Calculated properties

Crystal  Space group  Case  lab value  Theory  Result
PtCu  P4/mmm  -  -  LDA  average Fermi velocity 4.248 10⁵ m/s; E − E(Amm2) -238.8 meV atom⁻¹
alpha-quartz SiO2  #154  biaxially strained by -2% in the (0001) plane  unstrained SiO2 (P42/mnm): optical gap = 8.75 eV (single crystal, 290 K, optical absorption threshold)  HSE06@PBE  computed Eg^dir 7.918 eV
cubic perovskite BaNbO3  #221  -  volume = 13.18 Å³/atom (diffraction)  r²SCAN+rVV10  atomic volume 14.1 Å^3/atom
Pb3SeTe2  #164  -  -  PBE0  computed Eg^dir 1.660 eV